First-principles data

HSE06 run on MnPd₂Ga (space group I4/mmm, no. 139) finished: D(E) averaged from about 0.2 eV below to about 0.2 eV above E_F = 0.309 states/eV per atom, spin polarization ratio near the Fermi energy = -0.36 %, maximum atom-resolved spin moment = 4.373 μ_B
HSE06 run on W6Ag (space group C2/m), (100) surface, 9.4 Å film finished: workfunction = 4.0 eV
BLYP run on NiP2 (space group Pnnm), Cu substituting for Ni, 1 in 8 (remark: doubtful: it includes the strain energy of another functional's geometry) finished: substitution energy = 1.6 eV
PBEsol run on La2PdZn (space group P21/m), neutral Pd vacancy, 32-atom cell, from the pure elements finished: ΔE_f = 2.2 eV
r2SCAN run on Rh7Pd (space group Fm-3m) finished: D(E) averaged from about 0.4 eV below to about 0.4 eV above E_F = 1.488 states/eV per atom
HSE06 run on Cr2ZrS4, (001) film, about 11 Å thick (on the ordered crystal's own axes), with Se for the outermost S finished: workfunction = 4.7 eV
BEEF-vdW run on (112̄0)-oriented ScZrCu₄Ga₂ surface (space group P6̄m2, no. 187), 4.2 Å slab (remark: doubtful: it includes the strain energy of another functional's geometry) finished: surface energy per unit area = 1.3 J m-2
r2SCAN run on Sc2PBi (space group P63/mmc), (11-20) surface, 9.4 Å film finished: average nearest-neighbour interatomic distance = 2.675 Å, height difference between the highest and lowest nuclei in the film = 8.472 Å, separation of the closest pair of atoms = 2.555 Å
r2SCAN run on Sr2CoMoO6 (space group I4/m) finished: cell parameter a = 5.493 Å, unit-cell edge length c = 8.124 Å, density = 5.774 g/cc, average nearest-neighbour interatomic distance = 2.069 Å, average nearest-neighbor distance around Sr (CN = 12) = 2.795 Å [experiment: a = 5.565, c = 7.948 Å (tetragonal double perovskite, 298 K, neutron powder diffraction)]
PBEsol run on Cr₂AlC (space group R3̄m, no. 166) finished: net magnetic moment μ = 0.3 μB per atom
r2SCAN run on (100)-oriented TlGaSe₂ surface (space group I4/mcm, no. 140), 15.9 Å slab finished: surface energy per unit area = 0.2 J m-2
OFR2 run on Mn₃Pt (space group Pm3̄m, no. 221), Ru dopant on a Mn site (Ru_Mn), 16.7% Ru doping (remark: doubtful: the cells may be in different spin or electronic states, so their differences needn't come from the stated change) finished: net magnetic moment of the simulation cell (spin only) = 4.267 μ_B
PBEsol run on NiZnGa (space group P4₂/mmc, no. 131) finished: bulk modulus = 120 GPa
PBEsol+DMFT run on TaIr₂Co (space group Ama2, no. 40) finished: max. long-lived d moment (PM state) = 0.262 μ_B, largest instantaneous d-shell magnetic moment = 1.488 μ_B, ratio of the quasiparticle effective mass to the band mass = 1.307
rev-vdW-DF2 run on La4AsTe3 (space group R-3m), (10-10) surface, 3.8 Å film finished: workfunction = 3.3 eV
PBEsol+DMFT run on RhCo₂Ni (space group P4mm, no. 99) finished: computed bandgap energy = 0.0 eV
HSE06 run on (112̄0)-oriented CdAlAsSe surface (space group R3m, no. 160), 6.2 Å slab finished: average nearest-neighbour interatomic distance = 2.451 Å, height difference between the highest and lowest nuclei in the film = 4.568 Å, separation of the closest pair of atoms = 2.361 Å
PET-MAD-S 1.6 (machine-learned potential) run on Sr₂PdCuAs₂ (space group P6̄m2, no. 187), neutral As on the Cu site (As_Cu), 24 atoms per supercell, pure elements as reference finished: ΔE_f = 0.4 eV
HSE06 run on TiSn₃S₄Te₄ (space group C2/m, no. 12), neutral Te self-interstitial (Teᵢ), 36 atoms per supercell, pure elements as reference (remark: doubtful: it includes the strain energy of another functional's geometry) finished: ΔE_f = 1.3 eV
SevenNet-0 (machine-learned potential) run on KIrS₂ (space group R3̄m, no. 166), neutral vacant Ir site (Va_Ir), 28 atoms per supercell, pure elements as reference finished: ΔE_f = 1.1 eV
PBEsol run on K₂GeCl₆ (space group I4/m, no. 87), neutral H interstitial (Hᵢ), supercell of 36 atoms (remark: doubtful: the moment doesn't fit the electron count, so bands are partly filled on this k-mesh) finished: net magnetic moment of the simulation cell (spin only) = 0.750 μ_B, maximum atom-resolved spin moment = 0.156 μ_B
MVS run on (101̄0)-oriented ScV₂B₆ surface (space group P6/mmm, no. 191), 4.5 Å slab finished: workfunction = 5.5 eV
HLE17 run on LaNiAl₄Ge₂ (space group R3̄m, no. 166) (remark: doubtful: the average over energy may be far from the value at the Fermi level itself, and can even change the other way) finished: D(E) averaged from about 0.4 eV below to about 0.4 eV above E_F = 0.379 states/eV per atom
r2SCAN+rVV10 run on MnCN2 (space group R-3m), As substituting for N, 1 in 16 finished: computed maximum bandgap in the neighbourhood of the Fermi energy = 1.362 eV, computed electronic gap between occupied and empty levels = 1.362 eV [experiment: undoped MnCN2 (R-3m): band gap 3.4 eV (powder, 295 K, N K-edge X-ray emission and absorption)]
LDA run on (311)-oriented L12 TiPd₃ surface (space group Pm3̄m, no. 221), 4.7 Å slab finished: workfunction = 4.6 eV
HISS run on GeAsSe (space group C2/m, no. 12), 2D sheet, 2-layer slab finished: electron affinity (EA) = 3.9 eV
HSE06 run on Sc₆C₂PSe₃ (space group P1̄, no. 2), neutral vacant C site (Va_C), supercell of 36 atoms finished: D(E) averaged from about 0.4 eV below to about 0.4 eV above E_F = 0.255 states/eV per atom
PBEsol run on Co₄Ni₅Pt (space group Amm2, no. 38) (remark: doubtful: it relaxed to a cell whose proportions differ from the given one's by over 8%) finished: net magnetic moment μ = 1.0 μB per atom
r2SCAN+D3(BJ) run on Hg4Sr3ZnO8 (space group R-3m) (remark: doubtful) finished: hole conductivity effective mass (directional harmonic mean) = 2.295 m_e
r2SCAN+SOC run on Ta₄WC₂N₃ (space group Cm, no. 8), neutral C on the N site (C_N) (site 1 of 3), 30 atoms per supercell, pure elements as reference (remark: doubtful: it includes the strain energy of another functional's geometry) finished: ΔE_f = 2.1 eV
HSE06 run on Y₆As₅S (space group C2/m, no. 12), neutral S self-interstitial (Sᵢ), 36 atoms per supercell, pure elements as reference (remark: doubtful: it includes the strain energy of another functional's geometry) finished: ΔE_f = 1.7 eV
r2SCAN run on HfZrMnSi₂ (space group C2/m, no. 12) finished: Debye temperature Θ_D from the average sound velocity = 462.7 K